Computed values

Crystal  Symmetry  Case  Theory  Remark  Result  lab value
ε-FeSi  P213  -  AM05  -  computed energy gap 0.12 eV  band gap = 0.04 eV (approximate value, correlation-induced gap)
Bi₁₂GeO₂₀  I23  -  PBE0  -  unit-cell parameter a 10.209 angstrom  a = 10.143 Å (cubic, single crystal)
silicon(IV) iodide (SiI₄)  Pa3̄  -  hybrid DFT (HSE06)  -  unit-cell parameter a 12.967 angstrom  a = 11.99 Å (cubic, X-ray diffraction)
Nb3Br8  R-3m  -  HSE06+D3  -  formation energy -1.04 eV atom⁻¹  -
S₁₁Ta₂Tl₄  P1̄  -  B3LYP  -  volume 31.3 A^3/atom  volume = 25.74 Å³/atom (diffraction)
CoSc₂  I4/mcm  -  AM05  -  site-resolved spin magnetic moment of Sc 0.00 μB; site-resolved spin magnetic moment of Co 0.00 μB  -
alpha-zinc molybdenum oxide  -  -  PBE+U  -  unit-cell parameter a 7.071 angstrom; b 8.500 angstrom; c 10.017 angstrom; unit-cell parameter α 99.06 degrees; β angle 106.33 degrees; unit cell angle ∠(a, b) 102.16 degrees  -
thallium tetrathiophosphate (Tl₃PS₄)  Pnma  -  LAK  -  formation energy -0.61 eV atom⁻¹  -
demicheleite-(I) (bismuth thioiodide)  -  r2SCAN+rVV10 optimized structure  r2SCAN0  -  computed energy gap 3.32 eV  band gap = 1.59 eV
spinel zinc iron oxide  Fd3̄m  -  HSE06+D3  -  highest Γ-point phonon frequency including LO-TO splitting 694 1/cm  -
witherite (BaCO3)  Pnma  -  DFT (PBE)  -  computed energy gap 4.47 eV  -
cyanospinel potassium mercuricyanide  -  -  PBE0  -  elastic stiffness c33 21.9 GPa; elastic stiffness c44 3.1 GPa; elastic stiffness c66 3.1 GPa  -
boron subphosphide (B₆P)  R3̄m  -  HSEsol  -  volume 8.6 A^3/atom  -
thallium bismuth disulfide (TlBiS₂)  R3̄m  -  MS2  -  volume 26.9 A^3/atom  volume = 26.59 Å³/atom (295 K, diffraction)
cerium(III) vanadate (CeVO₄)  I4₁/amd  -  revPBE+D3  -  site-resolved spin magnetic moment of Ce 0.72 μB  -
AlB2-type NbB2  P6/mmm  -  DFT (PBE)  -  formation energy -0.73 eV atom⁻¹  formation enthalpy = -60 kcal/mol (298 K)
FeO₄V₂  Fd3̄m  -  HSE06+D3  D3 may have made this false  aggregate shear modulus 45.2 GPa; effective isotropic Young modulus Y 125 GPa; polycrystalline Poisson's ratio ν 0.385  -
Cl₂NbS₂  C2/m  -  B3LYP  it relaxed far from the starting structure  computed smallest direct gap 3.08 eV  -
chalcopyrite zinc silicon diphosphide  I4̄2d  single point on the r2SCAN geometry  hybrid DFT (HSE06)  on the structure from r²SCAN, of the electrons alone, at long wavelengths  RI 2.98; refractive index anisotropy (Δn) 0.0133  refractive index = 3.31 (at 600 nm, in the basal plane, 300 K), size of the birefringence = 0.0065 (at 2066 nm, 77 K)
aluminium (Al)  -  -  DFT (r2SCAN)  -  speed of sound for longitudinal waves 7.33 km/s; transverse sound velocity 3.93 km/s; Θ_D 519 K  longitudinal speed of sound = 6.42 km/s (approximate), transverse speed of sound = 3080 m/s, or 3.08 km/s (mean value), Debye temperature = 428 K (referred to 0 K)
europium (Eu)  Im3̄m  -  hybrid DFT (HSE06)  -  K_0 12 GPa  Eu (bcc, Im-3m): bulk modulus = 8.3 GPa (300 K)
monoclinic copper germanium sulphide  Cc  -  DFT (PBE)  -  elastic stiffness c33 127 GPa; elastic stiffness c44 27.7 GPa; elastic stiffness c66 38.8 GPa  -
pyrite-type rhodium diselenide  Pa3̄  -  DFT (PBEsol)  -  unit-cell parameter a 5.989 angstrom  a = 5.982 Å (diffraction)
calcium metastannate (CaSnO₃)  Pnma  -  HSE06+D3  -  unit-cell parameter a 5.635 angstrom; b 7.819 angstrom; c 5.462 angstrom  a = 5.681, b = 7.906, c = 5.532 Å (diffraction, on the paper's own axes)